First-principles data

Q: What does r2SCAN+rVV10 give for ZnSr₂SiS₅ (Pbca, no. 61)?
A: The magnetic moment per atom is 0.00 μB/atom.

Experiment gives V3Si (cubic, Pm-3n) a formation enthalpy of -150.7 kJ/mol, or -0.3905 eV/atom.
Task: estimate the r²SCAN result for trivanadium silicide (Fm-3m, no. 225).
Answer: formation energy from the elements -0.38 eV atom⁻¹

Task: estimate the r²SCAN result for Ag₄K₄BrF₁₅ (Cm, no. 8).
Answer: V/N 17.4 Å³/atom

Task: estimate the r2SCAN+rVV10 result for Bi₂Cu₄O (P2₁/m, no. 11).
Answer: formation energy from the elements -0.24 eV atom⁻¹

When Ti2O3 (R-3c) is measured, the volume is 10.53 Å³/atom (diffraction).
Q: What does r2SCAN+U give for titanium(III) oxide (C2/m, no. 12)?
A: The V/N is 11.1 Å³/atom.

Task: estimate the r²SCAN result for MnFeB (Cmcm).
Answer: magnetic moment per atom 0.00 μB/atom

Q: What does the RPA on formation and cohesion (on r2SCAN's orbitals) give for NiSrF₆ (R-3, no. 148)?
A: The E_coh (RPA) is 3.77 eV atom⁻¹ and the ΔEf^RPA is -2.50 eV atom⁻¹.

Task: estimate the r2SCAN+rVV10 result for CuRuO5 (Cmcm).
Answer: V/N 11.2 Å³/atom

Task: estimate the r2SCAN+rVV10 result for Ga₃In₅Tl₃AuCs₈ (P6₃, no. 173).
Answer: ρ 5.42 g/cc, energy above the lowest-energy combination of other phases 26 meV atom⁻¹ and cohesive energy 2.24 eV atom⁻¹

Q: What does r²SCAN give for Al₄Au₃Sr (P4/mmm, no. 123)?
A: The ρ is 8.12 g/cc, the energy above the lowest-energy combination of other phases is -1 meV atom⁻¹, the cohesive energy is 3.91 eV atom⁻¹ and the electronic DOS g(EF) is 0.37 per eV per atom.

Task: estimate the r²SCAN result for YAl(BO3)2 (R-3).
Answer: ρ 3.98 g/cc, energy above the lowest-energy combination of other phases 17 meV atom⁻¹ and cohesive energy 6.88 eV atom⁻¹

Q: What does r2SCAN+rVV10 give for Nd2Pd3Sb4 (Pmma)?
A: The formation energy from the elements is -0.90 eV atom⁻¹.

Task: estimate the GGA-PBEsol result for SnZrGe (Cmcm, no. 63).
Answer: ρ 7.12 g/cc and electronic DOS g(EF) 0.41 per eV per atom

Q: What does r²SCAN give for Al₂YLaO₆ (Imm2, no. 44)?
A: The B0 is 202 GPa.

Task: estimate the r²SCAN result for Sr₂RbAsI₂ (C2/m, no. 12).
Answer: formation energy from the elements -1.61 eV atom⁻¹

Q: What does r²SCAN give for lanthanum yttrium oxide (Ibca, no. 73)?
A: The formation energy from the elements is -3.75 eV atom⁻¹.

Q: What does r²SCAN give for the Mo₂Si(312) surface (I4/mcm, no. 140)?
A: The work function φ is 4.47 eV.

Task: estimate the r2SCAN+U result for NbAl₂MnLi₃O₇ (Pca2₁, no. 29).
Answer: magnetic moment per atom 0.00 μB/atom

Q: What does r2SCAN+D4 give for As₂PoSe₂ (R-3m, no. 166)?
A: The ρ is 6.51 g/cc, the energy above the lowest-energy combination of other phases is 77 meV atom⁻¹ and the electronic DOS g(EF) is 0.03 per eV per atom.

Task: estimate the r2SCAN+DMFT at 600 K with U = 5.9 eV and a fixed double counting result for Cu₅Co₁₃Y₆ (R-3m, no. 166) (u: 5.9, double counting: fixed, bands: r2scan, kelvin: 600).
Answer: proportion of states on the magnetic ions at the poorer edge of the DMFT band gap, defined as 0 if the gap is absent or set by a broad band 0.00 %

Q: What does G₀W₀@r2SCAN, with r2SCAN's spin-orbit correction give for Al₂GaLiAs₂Se₂ (P-4m2, no. 115) (light: 520, lifetime: 1, gap: G0W0, bands: semilocal)?
A: The theoretical band gap Eg in the photovoltaic cell is 2.77 eV.

Task: estimate the r²SCAN result for Mn5Co2Al (P4/nmm).
Answer: maximum local magnetic moment 3.48 μB, saturation magnetic polarisation Js 0.41 T, absolute spin polarisation at the Fermi level 28 % and lowest energy among non-FM spin configurations, referenced to FM -149 meV per magnetic atom

Q: What does r2SCAN+D4 give for PtIrZr₂GeAs (P2₁/m, no. 11)?
A: The magnetic moment per atom is 0.00 μB/atom.

Task: estimate the GGA-PBEsol result for GaPdPt₂ (I4/mmm, no. 139).
Answer: ρ 16.06 g/cc, energy above the lowest-energy combination of other phases 75 meV atom⁻¹ and electronic DOS g(EF) 0.72 per eV per atom